Computed values

PBEsol run on Y2TaNbO8 (space group P2/c), 2 + 2 superlattice finished: atomic volume = 12.1 Å3/atom
PBEsol run on Ca2Ni3CuSiGe (space group P3m1, trigonal), 1/1 superlattice finished: atomic volume = 17.0 Å3/atom
PET-OMat-S (machine-learned potential) run on Cs2SnGeI6 (space group R3m, rhombohedral), 2/2 superlattice finished: atomic volume = 48.6 Å3/atom
PET-MAD-S 1.6 (machine-learned potential) run on RhAuCd2In2 (space group P4/mmm, tetragonal), 2/2 superlattice finished: atomic volume = 22.4 Å3/atom
r²SCAN run on Hf4Cr2ZnCd (space group Pmmm, orthorhombic), 2/2 superlattice finished: atomic volume = 18.0 Å3/atom
SevenNet-l3i5 (machine-learned potential) run on Ga2RuIr (space group Fm-3m, cubic) finished: atomic volume = 14.1 Å3/atom
r²SCAN run on Zr2Co (space group I4/mmm, tetragonal) finished: atomic volume = 18.7 Å3/atom; vs experimental value: Zr2Co (I4/mcm): volume 18.62 Å³/atom (diffraction)
HSE06 run on SnSeS (space group Pc, monoclinic), 2/2 superlattice finished: atomic volume = 31.7 Å3/atom